DFT results

r2SCAN run on Cs2TlCl3 (Immm), +1.5% biaxial strain in the (001) plane, other dimensions held (remark: without LO-TO splitting) finished: maximum zone-center phonon frequency (no LO-TO splitting) = 124 cm-1
HSE06 run on GeS2 (I-42d), +1.5% biaxial strain in the (001) plane (remark: without LO-TO splitting) finished: maximum zone-center phonon frequency (no LO-TO splitting) = 411 cm-1
AM05 run on Ti2ZnN (P63/mmc) (remark: without LO-TO splitting) finished: maximum zone-center phonon frequency (no LO-TO splitting) = 636 cm-1
PET-OMat-S (machine-learned potential) run on Sc2TiRh3 (P4/mmm) (remark: without LO-TO splitting) finished: maximum zone-center phonon frequency (no LO-TO splitting) = 287 cm-1
MACE-MPA-0 (machine-learned potential) run on CaNi2Si2N (I4/mmm) (remark: without LO-TO splitting) finished: maximum zone-center phonon frequency (no LO-TO splitting) = 738 cm-1
PET-OMAD-S (machine-learned potential) run on Ta3MoGeP3 (Amm2) (remark: without LO-TO splitting) finished: maximum zone-center phonon frequency (no LO-TO splitting) = 389 cm-1
PBEsol run on MgAl2O4 spinel (Fd-3m), +0.8% uniaxial strain along [110] (remark: without LO-TO splitting) finished: maximum zone-center phonon frequency (no LO-TO splitting) = 743 cm-1; vs expt.: unstrained MgAl2O4 (cubic spinel, Fd-3m): highest zone-centre phonon = 782 cm⁻¹ (single crystal, Raman spectroscopy)
LDA run on fluorite-type FeSi2, +1% biaxial strain in the (111) plane, other dimensions held (remark: without LO-TO splitting) finished: maximum zone-center phonon frequency (no LO-TO splitting) = 317 cm-1
HSE06+D3 run on TlSiS3 (P-31m) (remark: without LO-TO splitting) finished: maximum zone-center phonon frequency (no LO-TO splitting) = 559 cm-1
MACE-MPA-0+D3(BJ) (machine-learned potential) run on RbCs2P (Fm-3m) (remark: without LO-TO splitting) finished: maximum zone-center phonon frequency (no LO-TO splitting) = 126 cm-1
PBEsol run on HfMoSi2C4 (P3m1) (remark: without LO-TO splitting) finished: maximum zone-center phonon frequency (no LO-TO splitting) = 878 cm-1
PBEsol run on PbTi2SnO6 (Amm2), +3.6% biaxial strain in the (001) plane, other dimensions held (remark: without LO-TO splitting) finished: maximum zone-center phonon frequency (no LO-TO splitting) = 830 cm-1